Calculated properties

Compound  Symmetry  observed  Method  Average volume per atom [Å^3/atom]
silver copper selenide  Cmcm, No. 63  AgCuSe (Pmmn): volume = 17.57 Å³/atom (diffraction)  r2SCAN+rVV10  19.3
lithium orthothiosilicate  I-42m, No. 121  -  r2SCANh  19.5
AuVS2  P63/mmc, No. 194  volume = 16.49 Å³/atom (diffraction)  PBE  17.0
Li3Ag2FeCl8  C2/m, No. 12  -  r2SCAN+U  20.9
CePtSi  I41md, No. 109  -  r2SCAN  21.4
Li2NiCoO4  Imma, No. 74  -  r2SCAN+U  8.1
CuNi(OH)6  P1, No. 1  -  r2SCAN+U+rVV10  6.7
Ba3La2Si3  P63/mcm  -  r2SCAN  34.8